With HSE06, we obtain for the (10-10) AgMnSe2 surface in P-3m1 (film 13.0 angstroms in thickness) a calculated band gap of 0.00 eV.
Calculations on the (101) CdO surface in I4/m (film 10.4 angstroms in thickness) with r2SCAN yield a calculated band gap of 1.13 eV. Experimentally, bulk CdO (Fm-3m) has an optical gap of 2.3 eV (direct).
Calculations on the (001) rutile MgF2 surface (film 13.8 angstroms in thickness) with HSE12 yield a calculated band gap of 8.67 eV. As measured, bulk MgF2 (P42/mnm) has a band gap of 12.2 eV.
With r²SCAN+SOC, we obtain for the (010) LaYPt2 surface in Amm2 (film 11.5 angstroms in thickness) a calculated band gap of 0.00 eV.
With HSE12, we obtain for the (010) surface of IrSb2 in P21/c (6.6 Å film) a calculated band gap of 0.63 eV. As measured, bulk IrSb2 (P21/c) has a band gap of 0.98 eV (polycrystal, from high-temperature transport measurements).
With HSE06, we obtain for the (11-20) GaB2P2Sb surface in P3m1 (film 7.2 angstroms in thickness) a calculated band gap of 0.93 eV.
With HSE06+D3(BJ), we obtain for SiSbS3 in R-3 a calculated band gap of 1.36 eV.
Calculations on the (100) NaAg2AsO4 surface in I-42m (film 4.9 angstroms in thickness) with HSE06 yield a calculated band gap of 2.48 eV.
Calculations on the (100) Ti2NbCN2 surface in I4mm (film 7.6 angstroms in thickness) with HSE06 yield a calculated band gap of 0.00 eV.
Calculations on MgLaNi2P2 in P-3m1 with PBEsol yield a calculated band gap of 0.00 eV.
With WC, we obtain for the (100) LaYBC2 surface in I4mm (film 5.6 angstroms in thickness) a calculated band gap of 0.00 eV.
With HSE06, we obtain for the (110) surface of Co4ZnGa3 in P4/mmm (4.0 Å film) a calculated band gap of 0.00 eV.
Calculations on the (11-20) Y2ScN3 surface in P-3m1 (film 10.0 angstroms in thickness) with PBEsol yield a calculated band gap of 0.54 eV.
Calculations on the (010) BaCu2Te2 surface in Pnma (film 8.8 angstroms in thickness) with HSEsol yield a calculated band gap of 1.96 eV.
With HSE06, we obtain for the (110) Ca4Mg surface in P-421c (film 19.9 angstroms in thickness) a calculated band gap of 0.00 eV.
With r2SCAN, we obtain for SrCaO2 in I41/amd a calculated band gap of 3.93 eV.
Calculations on UBiTe in P4/nmm with PBEsol+D4 yield a calculated band gap of 0.00 eV.
Calculations on the (001) scheelite-type ScVO4 surface (film 5.3 angstroms in thickness) with HSE06 yield a calculated band gap of 4.71 eV. In experiments on bulk ScVO4 (I41/amd), the optical gap is 3.49 eV (77 K, lowest band of the luminescence excitation spectrum).
Calculations on the (100) V5Sn surface in Cmmm (film 4.3 angstroms in thickness) with r2SCAN yield a calculated band gap of 0.00 eV.
Calculations on the (11-20) PtNi3Al6 surface in P3m1 (film 6.1 angstroms in thickness) with SG4 yield a calculated band gap of 0.00 eV.
With HSE06, we obtain for the (001) RbCuTe3 surface in C2/c (film 15.4 angstroms in thickness) a calculated band gap of 0.00 eV.
Calculations on the (11-20) surface of IrCo4Ni3 in P3m1 (5.1 Å film) with HSE06 yield a calculated band gap of 0.00 eV.
Calculations on Bi2SSe2 in Pnma with HSE12 yield a calculated band gap of 1.88 eV.
Calculations on a (001) film of Ca2ScO3 (about 10 Å thick ({110} on the underlying cubic axes), with Sr for the outermost Ca) with HSE12s yield a calculated band gap of 0.00 eV.